DFT results

DFT (PBE) gives NiO in R3̄m a formation energy from the elements of -0.60 eV/atom. Measurements on NiO (R-3m) find a formation enthalpy of -239.7 kJ/mol (powder, 298 K, experimental value from Kubaschewski's thermochemical tables). DFT (PBEsol) gives 9R Li in R-3m a cell volume per atom of 20.1 A^3/atom. Experiment gives Li (R-3m) a volume of 21.06 Å³/atom (20 K, diffraction). optB88-vdW gives 4H-ZnS (initially P63mc, polymorph 2) (remark: doubtful: it includes the strain energy of another functional's geometry) an E − E(P63mc, form 1) of 2.52 meV/atom. DFT (PBE) predicts that RePdAgIn in F4̄3m has a cell volume per atom of 17.3 A^3/atom. MACE-MPA-0+D3(BJ) (machine-learned potential) gives MgZn₄Te₅ in R3m a cell volume per atom of 29.5 A^3/atom. revPBE predicts that IrCo₂Ag in P3m1 (remark: doubtful: it includes the strain energy of another functional's geometry) has a formation energy from the elements of 0.21 eV/atom. PET-OMAD-S (machine-learned potential) gives TaNbC₂ in P6̄ a lowest zone-center optical phonon frequency (negative if imaginary) of 110.1 1/cm. DFT (PBEsol) gives Hf5C4N in R-3m (+2.4% biaxial strain in the (0001) plane) a calculated bandgap energy of 0.00 eV. MACE-MPA-0+D3(BJ) (machine-learned potential) gives Al₃P₂As in P3m1 a G_Hill of 40.17 GPa, a polycrystalline Young's modulus (Hill) of 106.0 GPa, a C11 of 162.1 GPa, a C12 of 70.44 GPa, a C13 of 60.52 GPa and a C33 of 175.5 GPa. r2SCAN meta-GGA gives Cu₇AuIn₄ in P2/m a cell volume per atom of 15.2 A^3/atom. LAK gives Pb₂STe in P4/mmm (remark: doubtful: it includes the strain energy of another functional's geometry) a formation energy from the elements of -0.48 eV/atom. MACE-MPA-0 (machine-learned potential) predicts that ZrTiSi4 in Amm2 (-3.6% biaxial strain in the (100) plane) has a cell volume per atom of 14.8 A^3/atom. DFT (PBE) predicts that Sc3TaO7 in C2221 has a directionally averaged hole effective mass (harmonic mean) of 1.979 m_0. rev-vdW-DF2 gives AlB₃N₂Sb₂ in Pmm2 a cell volume per atom of 15.0 A^3/atom. DFT-LDA gives Hf₃Zr₅N₈ in P6̄m2 (ordered, space group P6̄m2, 38% unlike pairs) a cell volume per atom of 11.4 A^3/atom. DFT (PBEsol) gives YSc₂InN₄ in I4̄m2 an a-axis lattice constant of 4.626 angstrom, a lattice parameter c of 9.233 angstrom, a mass density of 5.878 g/cm3 and a mean nearest-neighbor separation of 2.237 angstrom. DFT (PBE) gives KCoF₃ in P4/mmm a maximum site-projected spin moment of 2.550 μB. In the lab, it shows an ordered moment of 3.33 μB (powder, for Co, neutron diffraction). DFT (PBEsol) gives HfZrGe2Si2 in C2 a near-Fermi-level density of states (DOS, window half-width ≈ 0.2 eV) of 0.324 states/eV per atom. DFT (PBE) predicts that ilmenite ZnSnO₃ has a directionally averaged hole effective mass (harmonic mean) of 2.889 m_0. r2SCAN meta-GGA gives W3Ni2 in I4/mmm (remark: doubtful) a near-Fermi-level density of states (DOS, window half-width ≈ 0.2 eV) of 0.344 states/eV per atom. DFT (PBEsol) gives 3C-SiC in F4̄3m (ε = +1.5% along [110], all other strain components zero) a directionally averaged hole effective mass (harmonic mean) of 0.490 m_0, a strain energy per atom of 3.435 meV/atom and a σ (uniaxial, tension positive) of 7.308 GPa. When unstrained SiC (3C, F-43m) is measured, the hole mass is 0.45 m_e. MACE-MPA-0 (machine-learned potential) predicts that Co4B3 in C2/c has a lowest zone-center optical phonon frequency (negative if imaginary) of 99.15 1/cm. PBE0@PBE predicts that CdHgS₂ in P3m1 has a calculated Eg (direct) of 1.863 eV. DFT-LDA predicts that NbW₂MoSi₈ in P2/m has a shortest Mo–X distance (X in the first shell) of 2.604 angstrom and a longest Mo–neighbour distance in the first coordination sphere of 2.623 angstrom.